crystal & symmetry & measured & method & remark & result \\
\hline
Hg$_3$AsSe$_4$I & P6$_3$mc & - & r²SCAN+rVV10 & - & magnetic moment per atom 0.00 μ_B/atom \\
sodium nitrate (NaNO$_3$) & Ama2 & NaNO3 (R-3c): highest zone-centre phonon 1384 cm⁻¹ (powder, film, micro-Raman) & r2SCAN meta-GGA & without LO-TO splitting & highest Γ-point phonon frequency 1495 1/cm \\